- Al5Ga3P4As4 (P1), -4.5% uniaxial strain along [100]: HSE06 electronic DOS in a window of about ±0.4 eV centered on the Fermi energy 0.160 states/eV per atom
- C8H6Br4 (P-1): EV93 (remark: doubtful) hole effective mass (harmonic mean over directions) 2.435 m₀
- orthorhombic Hg2ZnS2Se (Cmc2_1): HSE06 calculated direct band gap 1.050 eV
- V5WRu4 (P4/mmm): MS1 (remark: doubtful: it includes the strain energy of another functional's geometry) ΔE_f -0.31 eV/atom
- tetragonal carbon disulphide (P4_2/mnm), at 1 GPa: HSE03 calculated E_gap 3.43 eV
- rhombohedral VAg3SSe3 (R3m): PET-OMat-S+D3(BJ) (machine-learned potential) (remark: without LO-TO splitting) maximum zone-center phonon frequency (no LO-TO splitting) 390 cm⁻¹
- orthorhombic ordered Sc0.2Al0.8N (Imm2): N12 atomic volume 10.8 Å^3/atom
- zinc-blende manganese(II) telluride: MACE-MPA-0 (machine-learned potential) (remark: not the ground state) Voigt–Reuss–Hill shear modulus 11.73 GPa, VRH-averaged elastic modulus E 31.87 GPa, stiffness matrix element C11 47.02 GPa, stiffness matrix element C12 32.64 GPa, stiffness matrix element C44 16.29 GPa, Poisson's ratio (Voigt–Reuss–Hill average) 0.358; vs experiment: MnTe (F-43m): Young's modulus = 34 GPa (film, nanoindentation on the), C11 = 50 GPa (film, Brillouin light scattering), C12 = 31 GPa (film, Brillouin light scattering), C44 = 14.7 GPa (film, Brillouin light scattering)
- A15 niobium metal: mBEEF electronic DOS in a window of about ±0.2 eV centered on the Fermi energy 1.400 states/eV per atom
- Ti4AuC2As (P-6m2): PET-OMat-S (machine-learned potential) atomic volume 13.7 Å^3/atom
- cubic CoHfLiGe (F-43m): WC (remark: without LO-TO splitting) maximum zone-center phonon frequency (no LO-TO splitting) 461 cm⁻¹
- trigonal Ag2Mg2Sr3As4 (P-3m1): r2SCAN0 calculated direct band gap 1.695 eV
- NaBaTiBiO6 (F-43m), +1% biaxial strain in the (001) plane, other dimensions held: r2SCAN (remark: doubtful) hole effective mass (harmonic mean over directions) 1.357 m₀
- rhombohedral MoRaF6 (R-3m), -2% biaxial strain in the (11-20) plane: PBEsol net magnetization 0.25 μ_B/atom
- monoclinic Ni3Pd4Co2 (C2/m): EAM (force field) minimum optical phonon frequency ω_min at the Γ point (imaginary modes negative) 69.19 cm⁻¹
- rhombohedral magnesium metagermanate (R32): r2SCAN D_calc 5.015 g/cc, mean distance to the closest neighbouring atom 1.924 Å, lattice constant a 4.993 Å, lattice constant c 13.34 Å, mean distance between the magnesium site and the 6 closest atoms 2.075 Å; vs experiment: MgGeO3 (ilmenite, R-3): density = 4.97 g/cm³
- triclinic C30H12O4 (P-1): rVV10 hole effective mass (harmonic mean over directions) 1.975 m₀
- TlTaF6 (R-3): PBEsol Voigt–Reuss–Hill shear modulus 1.85 GPa, VRH-averaged elastic modulus E 4.49 GPa, Poisson's ratio (Voigt–Reuss–Hill average) 0.216, polycrystalline longitudinal sound velocity 1.062 km s⁻¹, transverse sound velocity v_t of the polycrystalline aggregate 0.639 km s⁻¹, Debye characteristic temperature from elastic data 74.10 K
- monoclinic AuNaCaGeS4 (C2), -4.5% biaxial strain in the (010) plane, other dimensions held: HSE06 calculated E_gap 2.60 eV
- cubic caesium hexafluorosilicate (Fm-3m), +2% biaxial strain in the (111) plane: sX-LDA calculated direct band gap 9.186 eV
- orthorhombic SbAl2NAs2 (Imm2): LAK electronic DOS in a window of about ±0.2 eV centered on the Fermi energy 0.284 states/eV per atom
- tetragonal ordered Si0.5Ge0.5 (P-4m2): r2SCAN compression modulus 85 GPa
- monoclinic SnGe5Se12 (C2): WC calculated direct band gap 1.610 eV
- trigonal Ni2PtRu6 (P-3m1): PET-OMat-S (machine-learned potential) atomic volume 13.5 Å^3/atom
- tetragonal Sn2CdSe3 (I4/mmm): LDA electronic DOS in a window of about ±0.2 eV centered on the Fermi energy 0.142 states/eV per atom
- cubic SbGaO3 (Pm-3m): r2SCAN CBM effective mass 0.18 m₀
- tetragonal MoTaN (P4/nmm), -1% uniaxial strain along [001]: r2SCAN calculated E_gap 0.00 eV
- monoclinic Cu3Ni6Ru4Co2 (C2/m), -2.25% uniaxial strain along [010]: HSE06 (remark: doubtful: the cells may be in different spin or electronic states, so their differences needn't come from the stated change) electronic DOS in a window of about ±0.4 eV centered on the Fermi energy 0.399 states/eV per atom, spin polarization near the Fermi level 1.14 %, largest on-site spin moment 2.239 μB, strain energy E_s 2.896 meV atom⁻¹, σ (uniaxial, tension positive) -7.567 GPa
- triclinic C10H6Br2AuI4N2 (P-1): HSE06+D3(BJ) (remark: doubtful: the average over energy may be far from the value at the Fermi level itself, and can even change the other way) electronic DOS in a window of about ±0.4 eV centered on the Fermi energy 0.112 states/eV per atom
- Na2FeH4 (I4/mmm): PBEsol (remark: doubtful) compression modulus 39 GPa
- hexagonal Pt2Si3 (P6_3/mmc): M06-SX electronic DOS in a window of about ±0.2 eV centered on the Fermi energy 0.193 states/eV per atom
- tetragonal Ga2InY2N5 (I4mm), on the lattice of Sc2InGa2N5: r2SCAN threshold energy for strong absorption (10 per micrometer) 3.065 eV, R(589 nm) 24.02 %, n(589 nm) 2.914, k at 589 nm 0.149, n(193 nm) 2.523, k at 193 nm 1.745